Simulation summary

cubic SrMoO3, (110) slab by r2SCAN meta-GGA -> work function 3.66 eV
Tc3N in P-6m2, hexagonal, (0001) slab by r2SCAN meta-GGA -> work function 5.62 eV
Ge2Te3 in R-3m, (11-26) surface by GGA-PBEsol -> work function 4.83 eV
Ba2Zn in I4/mmm, tetragonal, (001) slab by r2SCAN+rVV10 -> work function 2.67 eV
Ni3CuGe6 in I4/mmm, tetragonal, (111) slab, without spin polarization by r2SCAN meta-GGA -> work function 4.56 eV
Ba5Pd4Cu4 in R-3m, (0001) surface by r2SCAN+rVV10 -> work function 2.69 eV
Nb3Ge in P4_2/n, tetragonal, (130) slab by r2SCAN meta-GGA -> work function 3.92 eV
LiScAl2 in P4/mmm, (221) surface by r2SCAN+rVV10 -> work function 2.84 eV
ZnIn5O8 in F-43m, cubic, (100) slab by r2SCAN+rVV10 -> work function 3.79 eV
ZrSnS in P4/nmm, tetragonal, (211) slab by r2SCAN+rVV10 -> work function 4.31 eV
ErScZr2Ru4 in P4/mmm, tetragonal, (104) slab by r2SCAN meta-GGA -> work function 4.01 eV
ScAu3 in I4/mmm, (112) surface by r2SCAN meta-GGA -> work function 4.42 eV
Li8Sb in P-3m1, trigonal, (10-13) slab by r2SCAN meta-GGA -> work function 2.65 eV
VFe2Al3 in P-3m1, trigonal, (11-21) slab by r2SCAN meta-GGA -> work function 4.44 eV
Cu7Ag in Pmmm, orthorhombic, (001) slab by r2SCAN meta-GGA -> work function 4.29 eV
SrPt2Al in R-3m, rhombohedral, (10-17) slab by GGA-PBEsol -> work function 3.26 eV
LiSc2Zn4Al in P4/mmm, tetragonal, (111) slab by GGA-PBEsol -> work function 3.60 eV
TiNb2C3 in Immm, orthorhombic, (001) slab by r2SCAN meta-GGA -> work function 3.62 eV
YZrPd6 in P4/mmm, (111) surface by r2SCAN meta-GGA -> work function 4.07 eV
Hf2TaAl in Cmcm, orthorhombic, (041) slab by r2SCAN meta-GGA -> work function 3.91 eV
CaFe2As2 in P-3m1, (01-12) surface by r2SCAN meta-GGA -> work function 2.96 eV; vs lab value: CaFe2As2 (122-type iron arsenide, I4/mmm): work function 2.7 eV ((001) face, photoemission spectroscopy)
BaAu2Ge2 in I4/mmm, tetragonal, (112) slab by r2SCAN meta-GGA -> work function 3.62 eV
atokite (Pd3Sn), (110) slab by r2SCAN meta-GGA -> work function 4.60 eV
YMgAl in P6_3/mmc, hexagonal, (11-20) slab by GGA-PBEsol -> work function 3.83 eV